Calculated properties

Boltzmann equation in PET-OMat, on a structure that the potential relaxed and DFT didn't gives PtFeKO4 (P2/m, no. 10) (temperature: 300) a relative coherence contribution to the lattice thermal conductivity at 300 K (BTE, machine-learned potential) of 1.85 %, a MLIP-BTE ratio of four-phonon to total scattering for heat-conducting modes at T = 300 K of 6.3 %, a phonon mean free path at 50% cumulative lattice thermal conductivity at 300 K (BTE, machine-learning potential) of 25.6 nm, a lattice contribution to the a-axis thermal conductivity at 300 K (MLFF + BTE) of 7.71 W/m·K, a BTE-calculated LTC along the b axis at 300 K using a machine-learning force field (MLFF) of 16.75 W/m·K and a c-axis lattice thermal conductivity at 300 K from the Boltzmann transport equation with a machine-learned potential of 2.51 W/m·K.
Boltzmann equation in PET-MAD, on a structure that the potential relaxed and DFT didn't predicts that BaS (P63/mmc) (temperature: 300) has a relative coherence contribution to the lattice thermal conductivity at 300 K (BTE, machine-learned potential) of 2.71 %, a MLIP-BTE ratio of four-phonon to total scattering for heat-conducting modes at T = 300 K of 6.0 %, a phonon mean free path at 50% cumulative lattice thermal conductivity at 300 K (BTE, machine-learning potential) of 19.9 nm, a lattice contribution to the a-axis thermal conductivity at 300 K (MLFF + BTE) of 3.24 W/m·K, a BTE-calculated LTC along the b axis at 300 K using a machine-learning force field (MLFF) of 3.24 W/m·K and a c-axis lattice thermal conductivity at 300 K from the Boltzmann transport equation with a machine-learned potential of 4.41 W/m·K.
Boltzmann equation in PET-MAD, on a structure that the potential relaxed and DFT didn't predicts that AuLaO2 (R-3m, no. 166) (temperature: 300) has a relative coherence contribution to the lattice thermal conductivity at 300 K (BTE, machine-learned potential) of 1.14 %, a MLIP-BTE ratio of four-phonon to total scattering for heat-conducting modes at T = 300 K of 18.8 %, a phonon mean free path at 50% cumulative lattice thermal conductivity at 300 K (BTE, machine-learning potential) of 53.9 nm, a lattice contribution to the a-axis thermal conductivity at 300 K (MLFF + BTE) of 8.79 W/m·K, a BTE-calculated LTC along the b axis at 300 K using a machine-learning force field (MLFF) of 8.79 W/m·K and a c-axis lattice thermal conductivity at 300 K from the Boltzmann transport equation with a machine-learned potential of 10.95 W/m·K.
Boltzmann equation in PET-MAD, on a structure that the potential relaxed and DFT didn't predicts that Mg12Se2S21 (P3, no. 143) (temperature: 300) has a relative coherence contribution to the lattice thermal conductivity at 300 K (BTE, machine-learned potential) of 40.59 %, a MLIP-BTE ratio of four-phonon to total scattering for heat-conducting modes at T = 300 K of 13.0 %, a phonon mean free path at 50% cumulative lattice thermal conductivity at 300 K (BTE, machine-learning potential) of 5.1 nm, a lattice contribution to the a-axis thermal conductivity at 300 K (MLFF + BTE) of 1.61 W/m·K, a BTE-calculated LTC along the b axis at 300 K using a machine-learning force field (MLFF) of 1.61 W/m·K and a c-axis lattice thermal conductivity at 300 K from the Boltzmann transport equation with a machine-learned potential of 1.39 W/m·K.
Boltzmann equation in PET-OMat, on a structure that the potential relaxed and DFT didn't predicts that FeF3 (R-3c) (temperature: 300) has a relative coherence contribution to the lattice thermal conductivity at 300 K (BTE, machine-learned potential) of 8.09 %, a MLIP-BTE ratio of four-phonon to total scattering for heat-conducting modes at T = 300 K of 11.7 %, a phonon mean free path at 50% cumulative lattice thermal conductivity at 300 K (BTE, machine-learning potential) of 8.6 nm, a lattice contribution to the a-axis thermal conductivity at 300 K (MLFF + BTE) of 5.31 W/m·K, a BTE-calculated LTC along the b axis at 300 K using a machine-learning force field (MLFF) of 5.31 W/m·K and a c-axis lattice thermal conductivity at 300 K from the Boltzmann transport equation with a machine-learned potential of 7.62 W/m·K.
Boltzmann equation in PET-MAD, on a structure that the potential relaxed and DFT didn't predicts that CsKLiBiO3 (P213) (temperature: 300) has a relative coherence contribution to the lattice thermal conductivity at 300 K (BTE, machine-learned potential) of 32.00 %, a MLIP-BTE ratio of four-phonon to total scattering for heat-conducting modes at T = 300 K of 12.0 %, a phonon mean free path at 50% cumulative lattice thermal conductivity at 300 K (BTE, machine-learning potential) of 12.6 nm, a lattice contribution to the a-axis thermal conductivity at 300 K (MLFF + BTE) of 0.71 W/m·K, a BTE-calculated LTC along the b axis at 300 K using a machine-learning force field (MLFF) of 0.71 W/m·K and a c-axis lattice thermal conductivity at 300 K from the Boltzmann transport equation with a machine-learned potential of 0.71 W/m·K.
Boltzmann equation in PET-MAD, on a structure that the potential relaxed and DFT didn't gives Sn6As7P (C2) (temperature: 300) a relative coherence contribution to the lattice thermal conductivity at 300 K (BTE, machine-learned potential) of 2.00 %, a MLIP-BTE ratio of four-phonon to total scattering for heat-conducting modes at T = 300 K of 11.0 %, a phonon mean free path at 50% cumulative lattice thermal conductivity at 300 K (BTE, machine-learning potential) of 134.7 nm, a lattice contribution to the a-axis thermal conductivity at 300 K (MLFF + BTE) of 7.65 W/m·K, a BTE-calculated LTC along the b axis at 300 K using a machine-learning force field (MLFF) of 8.10 W/m·K and a c-axis lattice thermal conductivity at 300 K from the Boltzmann transport equation with a machine-learned potential of 8.46 W/m·K.
Boltzmann equation in PET-MAD, on a structure that the potential relaxed and DFT didn't gives GaCdKCs2Se4 (P212121, no. 19) (temperature: 300) a relative coherence contribution to the lattice thermal conductivity at 300 K (BTE, machine-learned potential) of 37.78 %, a MLIP-BTE ratio of four-phonon to total scattering for heat-conducting modes at T = 300 K of 8.5 %, a phonon mean free path at 50% cumulative lattice thermal conductivity at 300 K (BTE, machine-learning potential) of 10.7 nm, a lattice contribution to the a-axis thermal conductivity at 300 K (MLFF + BTE) of 0.34 W/m·K, a BTE-calculated LTC along the b axis at 300 K using a machine-learning force field (MLFF) of 0.37 W/m·K and a c-axis lattice thermal conductivity at 300 K from the Boltzmann transport equation with a machine-learned potential of 0.27 W/m·K.
Boltzmann equation in PET-OMat, on a structure that the potential relaxed and DFT didn't gives MoAlO3 (P63/mmc, no. 194) (temperature: 300) a relative coherence contribution to the lattice thermal conductivity at 300 K (BTE, machine-learned potential) of 0.55 %, a MLIP-BTE ratio of four-phonon to total scattering for heat-conducting modes at T = 300 K of 2.4 %, a phonon mean free path at 50% cumulative lattice thermal conductivity at 300 K (BTE, machine-learning potential) of 75.0 nm, a lattice contribution to the a-axis thermal conductivity at 300 K (MLFF + BTE) of 66.44 W/m·K, a BTE-calculated LTC along the b axis at 300 K using a machine-learning force field (MLFF) of 66.44 W/m·K and a c-axis lattice thermal conductivity at 300 K from the Boltzmann transport equation with a machine-learned potential of 27.88 W/m·K.
Boltzmann equation in PET-MAD, on a structure that the potential relaxed and DFT didn't predicts that KMgAlP2 (I-4m2) (temperature: 300) has a relative coherence contribution to the lattice thermal conductivity at 300 K (BTE, machine-learned potential) of 2.81 %, a MLIP-BTE ratio of four-phonon to total scattering for heat-conducting modes at T = 300 K of 25.6 %, a phonon mean free path at 50% cumulative lattice thermal conductivity at 300 K (BTE, machine-learning potential) of 9.5 nm, a lattice contribution to the a-axis thermal conductivity at 300 K (MLFF + BTE) of 5.65 W/m·K, a BTE-calculated LTC along the b axis at 300 K using a machine-learning force field (MLFF) of 5.65 W/m·K and a c-axis lattice thermal conductivity at 300 K from the Boltzmann transport equation with a machine-learned potential of 1.48 W/m·K.
Boltzmann equation in PET-MAD, on a structure that the potential relaxed and DFT didn't gives PtZnO3 (R-3, no. 148) (temperature: 300) a relative coherence contribution to the lattice thermal conductivity at 300 K (BTE, machine-learned potential) of 2.90 %, a MLIP-BTE ratio of four-phonon to total scattering for heat-conducting modes at T = 300 K of 14.1 %, a phonon mean free path at 50% cumulative lattice thermal conductivity at 300 K (BTE, machine-learning potential) of 48.0 nm, a lattice contribution to the a-axis thermal conductivity at 300 K (MLFF + BTE) of 11.89 W/m·K, a BTE-calculated LTC along the b axis at 300 K using a machine-learning force field (MLFF) of 11.89 W/m·K and a c-axis lattice thermal conductivity at 300 K from the Boltzmann transport equation with a machine-learned potential of 6.11 W/m·K.
Boltzmann equation in PET-MAD, on a structure that the potential relaxed and DFT didn't predicts that AuAl5S8 (F-43m) (temperature: 300) has a relative coherence contribution to the lattice thermal conductivity at 300 K (BTE, machine-learned potential) of 23.43 %, a MLIP-BTE ratio of four-phonon to total scattering for heat-conducting modes at T = 300 K of 9.0 %, a phonon mean free path at 50% cumulative lattice thermal conductivity at 300 K (BTE, machine-learning potential) of 5.0 nm, a lattice contribution to the a-axis thermal conductivity at 300 K (MLFF + BTE) of 1.74 W/m·K, a BTE-calculated LTC along the b axis at 300 K using a machine-learning force field (MLFF) of 1.74 W/m·K and a c-axis lattice thermal conductivity at 300 K from the Boltzmann transport equation with a machine-learned potential of 1.74 W/m·K.
Boltzmann equation in PET-OMat, on a structure that the potential relaxed and DFT didn't gives Ni2AsO4F (P21/c, no. 14) (temperature: 300) a relative coherence contribution to the lattice thermal conductivity at 300 K (BTE, machine-learned potential) of 20.46 %, a MLIP-BTE ratio of four-phonon to total scattering for heat-conducting modes at T = 300 K of 5.8 %, a phonon mean free path at 50% cumulative lattice thermal conductivity at 300 K (BTE, machine-learning potential) of 35.8 nm, a lattice contribution to the a-axis thermal conductivity at 300 K (MLFF + BTE) of 2.78 W/m·K, a BTE-calculated LTC along the b axis at 300 K using a machine-learning force field (MLFF) of 3.41 W/m·K and a c-axis lattice thermal conductivity at 300 K from the Boltzmann transport equation with a machine-learned potential of 3.02 W/m·K.
When LuAlO3 (perovskite, Pnma) is measured, the thermal conductivity is 11 W/(m K) (298 K, undoped, average of literature values). Boltzmann equation in PET-MAD, on a structure that the potential relaxed and DFT didn't predicts that LuAP (LuAlO3) (P63cm, no. 185) (temperature: 300) has a relative coherence contribution to the lattice thermal conductivity at 300 K (BTE, machine-learned potential) of 5.00 %, a MLIP-BTE ratio of four-phonon to total scattering for heat-conducting modes at T = 300 K of 5.0 %, a phonon mean free path at 50% cumulative lattice thermal conductivity at 300 K (BTE, machine-learning potential) of 77.9 nm, a lattice contribution to the a-axis thermal conductivity at 300 K (MLFF + BTE) of 13.02 W/m·K, a BTE-calculated LTC along the b axis at 300 K using a machine-learning force field (MLFF) of 13.02 W/m·K and a c-axis lattice thermal conductivity at 300 K from the Boltzmann transport equation with a machine-learned potential of 15.60 W/m·K.
Boltzmann equation in PET-MAD, on a structure that the potential relaxed and DFT didn't predicts that BaBiCuTe3 (Pnma) (temperature: 300) has a relative coherence contribution to the lattice thermal conductivity at 300 K (BTE, machine-learned potential) of 23.72 %, a MLIP-BTE ratio of four-phonon to total scattering for heat-conducting modes at T = 300 K of 8.1 %, a phonon mean free path at 50% cumulative lattice thermal conductivity at 300 K (BTE, machine-learning potential) of 12.6 nm, a lattice contribution to the a-axis thermal conductivity at 300 K (MLFF + BTE) of 0.55 W/m·K, a BTE-calculated LTC along the b axis at 300 K using a machine-learning force field (MLFF) of 1.06 W/m·K and a c-axis lattice thermal conductivity at 300 K from the Boltzmann transport equation with a machine-learned potential of 0.43 W/m·K.
Boltzmann equation in PET-MAD, on a structure that the potential relaxed and DFT didn't predicts that In4K4Ge12Si7 (P-43n, no. 218) (temperature: 300) has a relative coherence contribution to the lattice thermal conductivity at 300 K (BTE, machine-learned potential) of 13.27 %, a MLIP-BTE ratio of four-phonon to total scattering for heat-conducting modes at T = 300 K of 10.7 %, a phonon mean free path at 50% cumulative lattice thermal conductivity at 300 K (BTE, machine-learning potential) of 62.1 nm, a lattice contribution to the a-axis thermal conductivity at 300 K (MLFF + BTE) of 1.65 W/m·K, a BTE-calculated LTC along the b axis at 300 K using a machine-learning force field (MLFF) of 1.65 W/m·K and a c-axis lattice thermal conductivity at 300 K from the Boltzmann transport equation with a machine-learned potential of 1.65 W/m·K.
Boltzmann equation in PET-MAD, on a structure that the potential relaxed and DFT didn't predicts that Al4CaNaGe3As (P3m1, no. 156) (temperature: 300) has a relative coherence contribution to the lattice thermal conductivity at 300 K (BTE, machine-learned potential) of 2.16 %, a MLIP-BTE ratio of four-phonon to total scattering for heat-conducting modes at T = 300 K of 9.7 %, a phonon mean free path at 50% cumulative lattice thermal conductivity at 300 K (BTE, machine-learning potential) of 24.8 nm, a lattice contribution to the a-axis thermal conductivity at 300 K (MLFF + BTE) of 6.62 W/m·K, a BTE-calculated LTC along the b axis at 300 K using a machine-learning force field (MLFF) of 6.62 W/m·K and a c-axis lattice thermal conductivity at 300 K from the Boltzmann transport equation with a machine-learned potential of 1.28 W/m·K.
Boltzmann equation in PET-MAD, on a structure that the potential relaxed and DFT didn't gives behierite (tantalum borate) (temperature: 300) a relative coherence contribution to the lattice thermal conductivity at 300 K (BTE, machine-learned potential) of 1.15 %, a MLIP-BTE ratio of four-phonon to total scattering for heat-conducting modes at T = 300 K of 3.3 %, a phonon mean free path at 50% cumulative lattice thermal conductivity at 300 K (BTE, machine-learning potential) of 178.9 nm, a lattice contribution to the a-axis thermal conductivity at 300 K (MLFF + BTE) of 37.28 W/m·K, a BTE-calculated LTC along the b axis at 300 K using a machine-learning force field (MLFF) of 37.28 W/m·K and a c-axis lattice thermal conductivity at 300 K from the Boltzmann transport equation with a machine-learned potential of 46.41 W/m·K.
Boltzmann equation in PET-MAD, on a structure that the potential relaxed and DFT didn't gives Cu2GaAlSe4 (I-4) (temperature: 300) a relative coherence contribution to the lattice thermal conductivity at 300 K (BTE, machine-learned potential) of 2.06 %, a MLIP-BTE ratio of four-phonon to total scattering for heat-conducting modes at T = 300 K of 19.9 %, a phonon mean free path at 50% cumulative lattice thermal conductivity at 300 K (BTE, machine-learning potential) of 175.3 nm, a lattice contribution to the a-axis thermal conductivity at 300 K (MLFF + BTE) of 5.16 W/m·K, a BTE-calculated LTC along the b axis at 300 K using a machine-learning force field (MLFF) of 5.16 W/m·K and a c-axis lattice thermal conductivity at 300 K from the Boltzmann transport equation with a machine-learned potential of 5.68 W/m·K.
Experiment gives Cu3VSe4 (P-43m) a thermal conductivity of 7.07 W/(m K) (polycrystal, 99% dense, 323 K, less the electrons' part, laser flash with Dulong-Petit heat capacity) and a thermal conductivity of 5.79 W/(m K) (295 K, home-made apparatus). Boltzmann equation in PET-MAD, on a structure that the potential relaxed and DFT didn't gives Cu3VSe4 (P-43m) (temperature: 300, grain: 50) a relative coherence contribution to the lattice thermal conductivity at 300 K (BTE, machine-learned potential) of 1.47 %, a MLIP-BTE ratio of four-phonon to total scattering for heat-conducting modes at T = 300 K of 12.2 %, a phonon mean free path at 50% cumulative lattice thermal conductivity at 300 K (BTE, machine-learning potential) of 122.5 nm, a lattice contribution to the a-axis thermal conductivity at 300 K (MLFF + BTE) of 6.74 W/m·K, a BTE-calculated LTC along the b axis at 300 K using a machine-learning force field (MLFF) of 6.74 W/m·K and a c-axis lattice thermal conductivity at 300 K from the Boltzmann transport equation with a machine-learned potential of 6.74 W/m·K.
Boltzmann equation in PET-MAD, on a structure that the potential relaxed and DFT didn't gives V2SbAsO10 (P-4) (temperature: 300) a relative coherence contribution to the lattice thermal conductivity at 300 K (BTE, machine-learned potential) of 14.91 %, a MLIP-BTE ratio of four-phonon to total scattering for heat-conducting modes at T = 300 K of 11.2 %, a phonon mean free path at 50% cumulative lattice thermal conductivity at 300 K (BTE, machine-learning potential) of 11.8 nm, a lattice contribution to the a-axis thermal conductivity at 300 K (MLFF + BTE) of 3.47 W/m·K, a BTE-calculated LTC along the b axis at 300 K using a machine-learning force field (MLFF) of 3.47 W/m·K and a c-axis lattice thermal conductivity at 300 K from the Boltzmann transport equation with a machine-learned potential of 1.12 W/m·K.
Boltzmann equation in PET-MAD, on a structure that the potential relaxed and DFT didn't gives SnPtScLi (F-43m, no. 216) (temperature: 300, grain: 50) a relative coherence contribution to the lattice thermal conductivity at 300 K (BTE, machine-learned potential) of 5.14 %, a MLIP-BTE ratio of four-phonon to total scattering for heat-conducting modes at T = 300 K of 7.4 %, a phonon mean free path at 50% cumulative lattice thermal conductivity at 300 K (BTE, machine-learning potential) of 40.0 nm, a lattice contribution to the a-axis thermal conductivity at 300 K (MLFF + BTE) of 3.56 W/m·K, a BTE-calculated LTC along the b axis at 300 K using a machine-learning force field (MLFF) of 3.56 W/m·K and a c-axis lattice thermal conductivity at 300 K from the Boltzmann transport equation with a machine-learned potential of 3.56 W/m·K.
Boltzmann equation in PET-MAD, on a structure that the potential relaxed and DFT didn't predicts that lithium niobite (LiNbO2) (P63/mmc, no. 194) (temperature: 300) has a relative coherence contribution to the lattice thermal conductivity at 300 K (BTE, machine-learned potential) of 1.30 %, a MLIP-BTE ratio of four-phonon to total scattering for heat-conducting modes at T = 300 K of 13.0 %, a phonon mean free path at 50% cumulative lattice thermal conductivity at 300 K (BTE, machine-learning potential) of 16.9 nm, a lattice contribution to the a-axis thermal conductivity at 300 K (MLFF + BTE) of 17.98 W/m·K, a BTE-calculated LTC along the b axis at 300 K using a machine-learning force field (MLFF) of 17.98 W/m·K and a c-axis lattice thermal conductivity at 300 K from the Boltzmann transport equation with a machine-learned potential of 4.83 W/m·K.
Boltzmann equation in PET-MAD, on a structure that the potential relaxed and DFT didn't predicts that Pd4CuO5 (Cccm, no. 66) (temperature: 300) has a relative coherence contribution to the lattice thermal conductivity at 300 K (BTE, machine-learned potential) of 1.35 %, a MLIP-BTE ratio of four-phonon to total scattering for heat-conducting modes at T = 300 K of 8.7 %, a phonon mean free path at 50% cumulative lattice thermal conductivity at 300 K (BTE, machine-learning potential) of 108.8 nm, a lattice contribution to the a-axis thermal conductivity at 300 K (MLFF + BTE) of 40.05 W/m·K, a BTE-calculated LTC along the b axis at 300 K using a machine-learning force field (MLFF) of 28.89 W/m·K and a c-axis lattice thermal conductivity at 300 K from the Boltzmann transport equation with a machine-learned potential of 38.57 W/m·K.